First-principles data

Within hybrid DFT (HSE06), a neutral Hg vacancy (next to 3 Se and 1 Te) in Hg₂Cd₄Se₅Te (space group No. 8) (simulation box of 36 atoms) (remark: doubtful: the run may have ended in a false, metastable or unconverged electronic or spin state) is found to have a calculated widest gap near the Fermi level of 0.957 eV and a calculated gap between filled and empty levels of 0.000 eV. Experiment gives PbO (P4/nmm) a band gap of 1.9 eV (litharge (α, tetragonal)). α-PbO (space group P4/nmm) was studied in DD-r²SCANH, where its calculated widest gap near the Fermi level equals 2.369 eV and its calculated gap between filled and empty levels equals 2.369 eV. Si substituting for Al in Al₂CaSe₄ (space group No. 66) (site fraction 1/12) was studied in hybrid DFT (HSE06), where its calculated widest gap near the Fermi level equals 2.517 eV and its calculated gap between filled and empty levels equals 0.000 eV. As measured, undoped BaTiO3 (tetragonal, P4mm) has a band gap of 3.2 eV. Within DD-r²SCANH, S substituting for O (next to 1 Ti) in tetragonal perovskite barium metatitanate (4.17% S-doped) is found to have a calculated widest gap near the Fermi level of 3.459 eV and a calculated gap between filled and empty levels of 3.459 eV. Hf substituting for Ti in dimagnesium titanate (space group No. 91) (site fraction 1/4) was studied in mBJ, where its calculated widest gap near the Fermi level equals 4.659 eV and its calculated gap between filled and empty levels equals 4.659 eV. Within DD-r²SCANH, AgTaF6 (space group P42/mcm) is found to have a calculated widest gap near the Fermi level of 7.631 eV and a calculated gap between filled and empty levels of 7.631 eV. Within N12-SX, Zn substituting for W in barium tungsten oxide (space group No. 15) (site fraction 1/4) (remark: doubtful) is found to have a calculated widest gap near the Fermi level of 2.832 eV. Experiment gives undoped AgInTe2 (I-42d) a band gap of 0.95 eV (300 K, thermal gap). Cd substituting for In in silver indium ditelluride (space group No. 122) (site fraction 1/8) was studied in DFT (r2SCAN), where its calculated widest gap near the Fermi level equals 0.587 eV and its calculated gap between filled and empty levels equals 0.000 eV. When undoped AgCd2GaS4 (orthorhombic, Pmn21) is measured, the optical gap is 2.15 eV (300 K). Within PBE0, Al substituting for Ga in AgCd2GaS4 (space group Pmn21) (1 in 4) is found to have a calculated widest gap near the Fermi level of 2.985 eV and a calculated gap between filled and empty levels of 2.985 eV. When undoped As2S5 (amorphous) is measured, the optical gap is 2.2 eV (optical absorption edge). Within LAK, P substituting for As in As2S5 (space group C2/c) (1 in 8) is found to have a calculated widest gap near the Fermi level of 1.778 eV and a calculated gap between filled and empty levels of 1.778 eV. Within hybrid DFT (HSE06), a neutral Mg-on-In antisite (site 1 of 2) in SnIn₂Mg₃O₈ (space group No. 8) (simulation box of 28 atoms) is found to have a calculated widest gap near the Fermi level of 2.568 eV, a calculated gap between filled and empty levels of 0.000 eV, a net spin moment of the cell of 1 μB and a largest spin moment on one atom of 0.273 μB. Experiment gives WSe2 (P63/mmc) a band gap of 1.2 eV (2H, bulk, indirect). 2H-tungsten(IV) selenide was studied in DD-RSH-CAM, where its calculated widest gap near the Fermi level equals 1.493 eV and its calculated gap between filled and empty levels equals 1.493 eV. As measured, undoped Zn2TiO4 (cubic inverse spinel, Fd-3m) has an optical gap of 3.44 eV (direct Tauc plot, phase assigned within multiphase powder, diffuse reflectance Tauc plot). Al substituting for Zn in dizinc titanate (space group No. 227) (site fraction 1/8) was studied in DFT (PBEsol), where its calculated widest gap near the Fermi level equals 3.272 eV and its calculated gap between filled and empty levels equals 0.000 eV. Within DFT (PBEsol), CdSiPAs (space group Cc) is found to have a calculated widest gap near the Fermi level of 1.091 eV and a calculated gap between filled and empty levels of 1.091 eV. Within DFT (PBEsol), Ga substituting for Ni (site 2 of 3) in Ba6Ni5O15 (space group R32) (1 in 5) is found to have a calculated widest gap near the Fermi level of 1.087 eV and a calculated gap between filled and empty levels of 0.000 eV. Within hybrid DFT (HSE06), Cu substituting for Sn in SnSb₂Te₄ (space group No. 166) (site fraction 1/4) is found to have a calculated widest gap near the Fermi level of 0.643 eV and a calculated gap between filled and empty levels of 0.000 eV. Te substituting for S (site 2 of 4) in Zn₇MgS₄Se₄ (space group No. 8) (site fraction 1/8) was studied in hybrid DFT (HSE06), where its calculated widest gap near the Fermi level equals 2.617 eV and its calculated gap between filled and empty levels equals 2.617 eV. Experimentally, undoped I2 (orthorhombic) has a band gap of 1.3 eV (approximate value). A neutral I vacancy (site 2 of 2) in I (space group P2/c) (32-atom cell) was studied in HISS (remark: doubtful), where its calculated widest gap near the Fermi level equals 0.671 eV. Measurements on Ba3SiO (orthorhombic inverse perovskite, Pnma) find a band gap of 0.62 eV (ceramic, 300 K, diffuse reflectance). Within r²SCAN+D4, Ba₃SiO (space group No. 74) is found to have a calculated widest gap near the Fermi level of 0.228 eV and a calculated gap between filled and empty levels of 0.228 eV. A neutral P vacancy in La₂SrP₂N₆ (space group No. 2) (simulation box of 33 atoms) was studied in CAM-B3LYP, where its calculated widest gap near the Fermi level equals 5.011 eV, its calculated gap between filled and empty levels equals 5.011 eV, its net spin moment of the cell equals 1 μB and its largest spin moment on one atom equals 0.209 μB. OsBr4 (space group Cmmm) was studied in r²SCAN+rVV10, where its calculated widest gap near the Fermi level equals 0.688 eV and its calculated gap between filled and empty levels equals 0.688 eV. A neutral Cd vacancy (site 3 of 3) in Cd3Hg3SeTe5 (space group P1) (24-atom cell) was studied in hybrid DFT (HSE06), where its calculated widest gap near the Fermi level equals 0.508 eV and its calculated gap between filled and empty levels equals 0.000 eV. A neutral Si-on-Hf antisite in HfSi₂O₆ (space group No. 15) (simulation box of 36 atoms) was studied in hybrid DFT (HSE06), where its calculated widest gap near the Fermi level equals 6.927 eV and its calculated gap between filled and empty levels equals 6.927 eV. A neutral Se vacancy in Al₂S₂Se (space group No. 109) (simulation box of 40 atoms) was studied in hybrid DFT (HSE06), where its calculated widest gap near the Fermi level equals 3.446 eV and its calculated gap between filled and empty levels equals 3.446 eV.